Simulation summary

Ga2 Hf1 Mo2 (P4/mbm, #127) was studied in r²SCAN, where its average volume per atom equals 16.2 Å3/atom.

Mo1 N8 Na4 Pu3 (Cm, #8) was studied in r²SCAN, where its average volume per atom equals 14.0 Å3/atom.

Within r²SCAN, Al1 Ca2 Si2 (P4/mbm, #127) is found to have an average volume per atom of 21.5 Å3/atom.

Within r2SCAN+rVV10, Ag1 Cu1 Si1 Te4 Zn1 (I4̄, #82) is found to have an average volume per atom of 27.7 Å3/atom.

Within r²SCAN, Ag1 Mg1 Sc1 Y1 (F4̄3m, #216) is found to have an average volume per atom of 23.5 Å3/atom.

Within r²SCAN, CaPtAgAl5 (Imm2) is found to have an average volume per atom of 18.6 Å3/atom.

Within r2SCAN+rVV10, Y4AuTeSe2 (P2/m) is found to have an average volume per atom of 25.6 Å3/atom.

Nb2Mn3Ir (P63/mmc) was studied in r²SCAN, where its average volume per atom equals 14.9 Å3/atom.

Cs3 F7 Pu1 (Cm, #8) was studied in r2SCAN+U, where its average volume per atom equals 23.6 Å3/atom.

Within r²SCAN, Fe7 Ni2 (P3̄m1, #164) is found to have an average volume per atom of 11.6 Å3/atom.

In experiments on C3H7NO5 (P21/c), the volume is 8.75 Å³/atom (295 K, diffraction). C₃H₇NO₅ (P2₁/c, #14) was studied in r2SCAN+rVV10, where its average volume per atom equals 8.1 Å3/atom.

As measured, ZrPdAs (Pmmn) has a volume of 16.72 Å³/atom (diffraction). ZrPdAs (Pmmn) was studied in r²SCAN, where its average volume per atom equals 17.2 Å3/atom.

Al1 Cu1 Pd2 (Fm3̄m, #225) was studied in r²SCAN, where its average volume per atom equals 13.6 Å3/atom.

Within r2SCAN+U+rVV10, Br2 Cl2 Cu1 Fe1 (C2, #5) is found to have an average volume per atom of 25.8 Å3/atom.

I6 Rb1 Sb1 V1 (P312, #149) was studied in r2SCAN+U+rVV10, where its average volume per atom equals 43.3 Å3/atom.

In1 Pd8 Sn2 (C2/m, #12) was studied in r²SCAN, where its average volume per atom equals 16.4 Å3/atom.